intermetallic K2Zr2W13Bi2 in P4/nmm by r2SCAN+rVV10 → cell volume per atom 23.6 A^3/atom
sodium indium sulfide NaInS2 in R-3m by r2SCAN → cell volume per atom 21.0 A^3/atom [expt.: volume = 20.76 Å³/atom (diffraction)]
intermetallic LiHfPtGa in F-43m by r2SCAN+rVV10 → density 12.24 g/cm³, E_hull (compound itself excluded from the hull) -70 meV per atom, cohesive energy of the solid 5.25 eV/atom
PbGe5O12 in P-31m by r2SCAN+rVV10 → cell volume per atom 9.9 A^3/atom
bismuth copper oxide Bi2Cu4O5 in C2 by r2SCAN (remark: with most of the surface rearranged) → fraction of the Wulff shape covered by the predominant {hkl} family 24 %, particle flatness (Wulff model) 1.07
zinc gallium hafnium nitride ZnGa5HfN7 in C222 by r2SCAN → E_form -0.74 eV/atom
cesium scandium zirconium sulfide Cs3Sc7Zr3S15 in Cm by r2SCAN → cell volume per atom 24.4 A^3/atom
HgAg2GeTe4 in I-42m by r2SCAN+rVV10 → net magnetization 0.00 μB per atom
technetium germanide TcGe2 in I4/mmm by r2SCAN → E_form 0.01 eV/atom
Ti4GeSi7 in P-1 by r2SCAN → B0 132 GPa
YCo4B in P6/mmm by r2SCAN → density 7.54 g/cm³, E_hull (compound itself excluded from the hull) 57 meV per atom, cohesive energy of the solid 5.08 eV/atom, N(EF) 0.57 per eV per atom
Ta4GeC3 in R-3m by r2SCAN → net magnetization 0.00 μB per atom
iron gallium boride Fe4GaB4 in P-4m2 by r2SCAN → elastic shear modulus 130 GPa, modulus of elasticity 327 GPa
manganese boride Mn3B in P4_2/n by r2SCAN (remark: the magnetic order is undecided) → maximum magnetic moment on an individual atom 2.90 Bohr magnetons, μ_0M_s 0.34 T, Fermi-level spin polarization magnitude 4 %
TlP in P-3m1 by r2SCAN+rVV10 → calculated Eg 0.00 eV
CuCo3Te6 in P-31m by r2SCAN+rVV10 → density 7.92 g/cm³, E_hull (compound itself excluded from the hull) 55 meV per atom, cohesive energy of the solid 3.54 eV/atom, N(EF) 0.39 per eV per atom